Hg3SSeTe (Imm2)
functional: LDA
remark: without LO-TO splitting
highest zone-center phonon frequency: 231 cm-1

SrBa$_3$N$_4$I$_2$ (P1)
functional: PET-OMat-S (machine-learned potential)
remark: without LO-TO splitting
highest zone-center phonon frequency: 1255 cm-1

L12 Co$_3$Ti, (110) plane strained biaxially by -2.4%
functional: PBEsol
remark: doubtful: the cells may be in different spin or electronic states, so their differences needn't come from the stated change; without LO-TO splitting
highest zone-center phonon frequency: 312 cm-1

β-krypton difluoride, under 1 GPa
functional: r2SCAN+rVV10
remark: without LO-TO splitting
highest zone-center phonon frequency: 527 cm-1

Zn$_3$PbSe$_4$ (P$\bar{4}$3m), fixed PbZn$_3$S$_4$ cell
functional: MACE-MPA-0 (machine-learned potential)
remark: without LO-TO splitting
highest zone-center phonon frequency: 246 cm-1

Si$_5$Sn (P3m1)
functional: optPBE-vdW
remark: without LO-TO splitting
highest zone-center phonon frequency: 475 cm-1

Co$_2$IrSi$_3$ (P4/mmm)
functional: PET-OMAD-S (machine-learned potential)
remark: without LO-TO splitting
highest zone-center phonon frequency: 408 cm-1

Al$_3$CoRu$_2$ (P4/mmm)
functional: PBEsol
remark: without LO-TO splitting
highest zone-center phonon frequency: 385 cm-1

ScY$_2$MgAs (P4/mmm)
functional: HISS
remark: without LO-TO splitting
highest zone-center phonon frequency: 383 cm-1

CuPtLa$_2$ (Amm2)
functional: HSE06
remark: without LO-TO splitting
highest zone-center phonon frequency: 133 cm-1

NaGaO2 (R-3m), +2% biaxial strain in the (0001) plane
functional: PBEsol
remark: without LO-TO splitting
highest zone-center phonon frequency: 533 cm-1

Ag$_2$BeSiO$_4$ (I$\bar{4}$)
functional: MACE-MPA-0 (machine-learned potential)
remark: without LO-TO splitting
highest zone-center phonon frequency: 848 cm-1

Ti$_2$CSi (P6$_3$/mmc), +1.5% biaxial strain parallel to (0001), zero out-of-plane strain
functional: HSE06
remark: without LO-TO splitting
highest zone-center phonon frequency: 633 cm-1

AgCdVSO3 (P1), on the lattice of AgZnVSO3
functional: PBEsol
remark: without LO-TO splitting
highest zone-center phonon frequency: 848 cm-1

Sn$_3$FeCo$_2$ (Cmmm)
functional: PBEsol
remark: not the ground state; without LO-TO splitting
highest zone-center phonon frequency: 274 cm-1

Pb$_2$Ru (I4/mcm)
functional: PBEsol
remark: without LO-TO splitting
highest zone-center phonon frequency: 181 cm-1

MoSi2-type Zr2Pd (I4/mmm), +3% shear strain between [110] and [001]
functional: PBEsol
remark: without LO-TO splitting
highest zone-center phonon frequency: 229 cm-1

Si$_4$CGe$_3$ (P3m1)
functional: PBEsol
remark: without LO-TO splitting
highest zone-center phonon frequency: 701 cm-1

Ba2RuZnO6 (Fm-3m), +1% uniaxial strain along [111]
functional: PBEsol
remark: not the ground state; without LO-TO splitting
highest zone-center phonon frequency: 712 cm-1

Zn5S3Te2 (C2), +1.5% uniaxial strain along [010]
functional: Stillinger-Weber (force field)
remark: without LO-TO splitting
highest zone-center phonon frequency: 438 cm-1

KTaO$_3$ (potassium tantalate) (Pm$\bar{3}$m)
functional: PBEsol
remark: without LO-TO splitting
highest zone-center phonon frequency: 533 cm-1
observed: highest zone-centre phonon 543 cm⁻¹ (powder, 300 K, infrared reflectivity)

BP (boron phosphide) (P$\bar{6}$m2)
functional: LDA
remark: without LO-TO splitting
highest zone-center phonon frequency: 991 cm-1
observed: BP (zinc blende, F-43m): highest zone-centre phonon 794 cm⁻¹ (300 K, Raman scattering)

Ti2VMoN2 (Imm2), -3% uniaxial strain along [001], other dimensions held
functional: r²SCAN
remark: without LO-TO splitting
highest zone-center phonon frequency: 667 cm-1

InRaO$_6$I (P312)
functional: r2SCAN+D4
remark: without LO-TO splitting
highest zone-center phonon frequency: 694 cm-1